First-principles data

perovskite cell of 8 CaTiO3 units with 7 of its titanium atoms replaced by tin, one quasi-random cell, stress-free, space group P-1, pseudocubic axes a ≤ b ≤ c / r2SCAN+rVV10 (remark: not checked against measurements) / unit-cell dimension a: 3.920 Å / cell parameter along the b axis: 3.932 Å / lattice constant c: 3.933 Å / V/f.u.: 60.60 Å^3 / average cation–anion–cation bond angle between linked octahedra: 147.1 ° / maximum angular distortion of the unit cell from 90°: 1.7 °
orthorhombic LaCoAl4 (Pmma), axes b < c < a / r2SCAN / unit cell dimension a: 7.661 Å / unit-cell edge length b: 4.038 Å / lattice constant c: 7.019 Å [expt.: a = 7.701, b = 4.082, c = 7.023 Å (diffraction, on the paper's own axes)]
δ-Ni2Al3 / r2SCAN / unit cell dimension a: 4.006 Å / lattice constant c: 4.866 Å [expt.: a = 4.036, c = 4.897 Å (D5_13)]
planar-constrained layered hexagonal phase of AlN with 2.08% of the cations replaced by Zn and 2.08% of the anions by O, stress-free, one quasi-random Al47ZnN47O cell / r2SCAN+rVV10 (remark: not checked against measurements) / a-axis length: 3.292 Å / c: 4.143 Å
wurtzite GaN alloyed with Mg and Ti at 16.7% and 16.7% of the cation sites, respectively, (0001) film at 0% biaxial strain, one quasi-random Ga32Mg8Ti8N48 cell / PBEsol (remark: not checked against measurements) / a-axis length: 3.233 Å / c: 5.184 Å
Hf-substituted Ruddlesden-Popper Sr3Ti2O7 (2 Hf on Ti sites per 2 f.u.), lowest arrangement found, stress-free, space group Cc, the ideal Ruddlesden-Popper cell's axes a ≤ b / r2SCAN+rVV10 (remark: not checked against measurements) / unit-cell dimension a: 3.966 Å / cell parameter along the b axis: 3.966 Å / lattice constant c: 20.775 Å / V/f.u.: 163.38 Å^3 / average cation–anion–cation bond angle between linked octahedra: 166.4 ° / maximum angular distortion of the unit cell from 90°: 0.1 °
TiO2:Al (rutile, 2 Al_Ti + 1 V_O in 16 f.u.), lowest arrangement found, (110) film at -1% biaxial strain, space group Fmm2, the ideal rutile cell's axes a ≤ b / r2SCAN+rVV10 (remark: not checked against measurements; the rutile cell can't hold a distortion that may lower it; for one orientation of the dopants) / unit-cell dimension a: 4.561 Å / cell parameter along the b axis: 4.561 Å / lattice constant c: 2.911 Å / V/f.u.: 30.26 Å^3 / maximum angular distortion of the unit cell from 90°: 2.0 °
La-doped layered hexagonal Al0.67Sc0.33N (8.33% of cation sites, layers held flat), clamped to the wurtzite phase's (0001) plane at +2% biaxial strain, one quasi-random Al28Sc16La4N48 cell / PBEsol (remark: not checked against measurements) / a-axis length: 3.400 Å / c: 4.552 Å
wz-ZnO with Ga and compensating vacancies on 4.17% and 2.08% of the cation lattice sites, respectively, stress-free, one quasi-random Zn45Ga2O48 cell / r2SCAN+rVV10 (remark: not checked against measurements) / a-axis length: 3.226 Å / c: 5.187 Å
ZrO2:Ba (Pca2₁, 3.12% cation-site substitution, 1.56% of O sites vacant for charge balance), (001) film at -1% biaxial strain, one quasi-random Zr31BaO63 cell / r2SCAN (remark: not checked against measurements) / a-axis length: 5.255 Å / unit-cell edge b: 5.024 Å / c: 5.157 Å
HfO2:(Si,Ti) in the polar Pca2₁ phase, on 3.12% and 3.12% of cation sites respectively, stress-free, one quasi-random Hf30SiTiO64 cell / r2SCAN (remark: not checked against measurements) / a-axis length: 5.274 Å / unit-cell edge b: 5.009 Å / c: 5.040 Å
polar orthorhombic (Pca21) Hf0.5Zr0.5O2 with Gd on 12.5% of the cation sites and compensating vacancies on 3.12% of the O sites, (001) film at -2% biaxial strain, one quasi-random Hf14Zr14Gd4O62 cell / r2SCAN+rVV10 (remark: not checked against measurements) / a-axis length: 5.162 Å / unit-cell edge b: 4.985 Å / c: 5.210 Å